First-principles data

crystal  symmetry  case  functional  remark  WF [eV]  measured
TiNbO4  Cmmm  (010) surface, 13.5 Å film  DFT-PBEsol  -  4.37  -
ScSbSeTe2  R3m, #160  ultrathin sheet, 2 ML  PBE+D3(BJ)  doubtful  5.62  -
TaTe4  -  thin (110)-oriented layer, thickness ≈ 9 Å, S substituted for the outermost Te  optB88-vdW  -  4.37  -
Al2NP(10-10) surface  R-3m, #166  5.5 Å thick  DFT-PBE  -  4.65  -
FeB-type LaSi(010) surface  Pnma, #62  6.0 Å thick  DFT-PBE  -  3.00  -
CuZn(11-20) surface  R-3m, #166  3.9 Å thick  DFT-PBE  -  3.96  -
C40 NbSi2  P6222  (0001) surface, 10.9 Å film  DFT-PBEsol  -  4.12  NbSi2 (P6222): work function = 4.2 eV
ordered ZrSi0.5Ge0.5(010) surface  P2_1/m, #11  5.8 Å thick  rev-vdW-DF2  -  3.98  -
Zr2TaC3  P-3m1  (10-10) surface, 5.6 Å film  DFT (r2SCAN)  -  3.50  -
B31 RhGe(100) surface  -  11.3 Å thick  DFT-PBE  -  4.54  -
FeVSi2(100) surface  P2_1, #4  13.7 Å thick  DFT-PBE  doubtful  3.71  -
α-Ti(0001) surface  P6_3/mmc, #194  9.3 Å thick  DFT (LDA)  -  4.58  work function = 4.45 eV ((0001) face)